formula; symmetry; system; functional; remark; result; lab value
ordered V3Sn0.25Ge0.25Si0.5; Fm-3; -; PET-OMat-S (machine-learned potential); -; "shear modulus (Hill average) 54.01 GPa; Young's modulus (Hill average) 145.9 GPa; highest zone-centre vibration of the computed cell 326.9 cm⁻¹; energy of mixing from V6GeSi and V6SnSi in the Pm-3 structure -4.631 meV/atom; Poisson's ratio (Hill average) 0.351; longitudinal speed of sound in a polycrystal 6.018 km/s"; -
ZnSnO3; R32; neutral Zn vacancy, 40-atom cell, from the pure elements; MACE-MPA-0+D3(BJ) (machine-learned potential); -; defect formation energy 4.7 eV; -
graphite (carbon); P63/mmc; -; rev-vdW-DF2; -; "lattice constant a 2.468 Å; lattice constant c 6.620 Å; density 2.284 g/cm³; mean distance to the nearest neighbour 1.425 Å; mean spacing of the layers 3.310 Å"; a = 2.46, c = 6.71 Å (graphite, pyrolytic graphite), density = 2.2 g/cm³ (pyrolytic graphite, 298 K)
Ga3N8Nb3; Pm; substitutional germanium impurity at the gallium site (site 2 of 3), 1-in-6 replacement; PBE; -; "lattice constant a 8.270 Å; lattice constant b 3.312 Å; lattice constant c 8.222 Å; mean distance from the doped site to its 4 nearest neighbours 1.896 Å; change in volume per atom -0.151 %"; -
Sc3CoC4; Immm; (100) surface, 5.1 Å film; LDA; -; calculated band gap 0.0 eV; bulk Sc3CoC4 (Immm): band gap = 0 eV (a metal, no gap)
In2GaAs2Sb; Cm; (010) surface, 6.4 Å film; r²SCAN; -; calculated band gap 0.6 eV; -
Al2NiRu; P4/mmm; -; PBEsol; -; "lattice constant a 2.977 Å; lattice constant c 5.680 Å; density 7.052 g/cm³; mean distance to the nearest neighbour 2.537 Å; shortest distance between two atoms 2.536 Å"; -
nickel disilicide; -; film with its surfaces parallel to the (111) planes, approximately 9 Å thick, with Mo on the outermost Si sites; PBEsol; -; "density of states within about 0.2 eV of the Fermi level 0.634 states/eV per atom; spin polarisation near the Fermi level 79.71 %; largest spin moment on one atom 1.434 μB"; -
Hf2S5SeZr; -; two-dimensional structure; PBEsol; -; electron affinity 5.2 eV; -
CuI2O2Sr2; I4/mmm; two-dimensional structure, thickness 1 layer; MACE-MPA-0 (machine-learned potential); doubtful: it includes the strain energy of another functional's geometry; energy of formation -1.9 eV per atom; -
ReSTe; P63mc; sheet, 4 layers; LDA; doubtful; work function 4.1 eV; -
O4TiV (100) surface; Pmn21; thickness t = 5.6 Å; PBEsol; -; surface energy 0.3 J/m²; -
lutetium trifluoride (11-20) surface; P-3m1; thickness t = 3.9 Å; PET-OMat-S (machine-learned potential); -; surface energy 0.2 J/m²; -
tantalum diselenide; -; two-dimensional structure; PBE; -; work function 4.7 eV; -
cubic Ag2O; Pn-3m; (111) surface, 11.1 Å film; PBE+D3(BJ); -; electron affinity 4.6 eV; -
ordered In0.25Al0.25Ga0.5As0.75Sb0.25; P1; substitutional germanium impurity at the indium site, 1-in-4 replacement; PBEsol; -; "lattice constant a 4.169 Å; lattice constant b 7.182 Å; lattice constant c 7.206 Å; mean distance from the doped site to its 4 nearest neighbours 2.524 Å; change in volume per atom -0.537 %"; -
ordered Mg0.5Cd0.5SnO3; R3; -; r²SCAN; doubtful: it includes the strain energy of another functional's geometry; energy of formation -2.0 eV per atom; -
fluorite-type platinum dialuminide (111) surface; Fm-3m; thickness t = 6.8 Å; PBEsol+SOC; -; density of states within about 0.2 eV of the Fermi level 0.451 states/eV per atom; -
SrCaZr2O6; I-42m; -; PBE0@PBE; -; calculated band gap 6.4 eV; -
niobium disulphide; P63/mmc; two-dimensional structure, thickness 1 layer; LDA+SOC; -; density of states within about 0.2 eV of the Fermi level 0.854 states/eV per atom; -
CIn2Te; R3m; -; PBE; doubtful; "shear modulus (Hill average) 19.73 GPa; Young's modulus (Hill average) 51.63 GPa; elastic constant C11 96.12 GPa; elastic constant C12 33.24 GPa; elastic constant C13 18.95 GPa; elastic constant C33 75.74 GPa"; -
Ge6SiSn5; P3m1; -; PET-OMat-S (machine-learned potential); -; "elastic constant C44 26.33 GPa; Poisson's ratio (Hill average) 0.236; Vickers hardness (empirical estimate) 4.523 GPa"; -
gallium(III) phosphide; -; -; SCAN; -; volume 20 Å³ per atom; volume = 20.24 Å³/atom (diffraction)
Li2MgSi; P-43m; neutral lithium vacancy (site 2 of 3), 32-site supercell, all Δμ = 0 relative to the elemental phases; PBEsol; -; defect formation energy 0.7 eV; -
Fe3Ge2Mn3; Amm2; neutral carbon at an interstitial site, 32-site supercell, all Δμ = 0 relative to the elemental phases; PBE; -; defect formation energy 0.1 eV; -
tungsten(VI) oxide; P21/c; substitutional nitrogen impurity at the oxygen site (site 3 of 3), 4.17% N doping; PBEsol; doubtful; "lattice constant a 5.369 Å; lattice constant b 5.365 Å; lattice constant c 7.687 Å; change in volume per atom 1.194 %"; -
aluminium chloride; -; substitutional cadmium impurity at the aluminum site in a sheet, 1-in-8 replacement; WC; -; work function 7.8 eV; -
Cr; Im-3m; V substituting for Cr, 12.5% V; optB86b-vdW; doubtful; density of states within about 0.4 eV of the Fermi level 0.659 states/eV per atom; -
cristobalite-type BPO4; I-4; neutral P vacancy, 30-atom cell, from the pure elements; PBE; -; defect formation energy 11.7 eV; -
NbSSe; P-6m2; neutral Nb vacancy (site 3 of 3), 36-atom cell; GFN1-xTB (tight binding); -; density of states within about 0.4 eV of the Fermi level 1.102 states/eV per atom; -
ordered Sn0.125Si0.375Ge0.5; P1; -; PBE0; -; "calculated widest gap near the Fermi level 1.434 eV; calculated gap between filled and empty levels 1.434 eV"; -
BiSbSeTe2; R3m; two-dimensional structure, 2-layer stack; PBE+D3(BJ); -; "mean distance to the nearest neighbour 2.980 Å; height between the outermost atoms 17.18 Å; mean spacing of the layers 9.850 Å"; -